Task: estimate the HSE result for monoclinic ScGa3HO5 [C2/m].
Answer: cell volume per atom 13.2 Å^3/atom

Task: estimate the r²SCAN result for orthorhombic indium aluminum bismuth arsenide In2Al2Bi3As [Cmm2].
Answer: cell volume per atom 32.6 Å^3/atom

Q: What does r²SCAN give for tetragonal ordered Ta0.5Nb2.5Sn [P-4m2]?
A: The cell volume per atom is 18.6 Å^3/atom.

Task: estimate the r²SCAN result for rhombohedral sodium copper antimonide Na5CuSb2 [R-3m].
Answer: cell volume per atom 26.5 Å^3/atom

Task: estimate the vdW-DF-cx result for monoclinic iridium telluride IrTe4 [P2/m].
Answer: cell volume per atom 27.5 Å^3/atom

As measured, Ca2Nb2O7 (P21) has a volume of 12.75 Å³/atom (diffraction).
Q: What does HSE give for layered perovskite calcium pyroniobate [P21]?
A: The cell volume per atom is 12.7 Å^3/atom.

Task: estimate the r2SCAN+U result for tetragonal thallium copper oxide Tl2CuO4 [I41/a].
Answer: cell volume per atom 14.5 Å^3/atom

Task: estimate the r²SCAN result for tetragonal lithium copper sulfide LiCu2S2 [I-42d].
Answer: cell volume per atom 15.4 Å^3/atom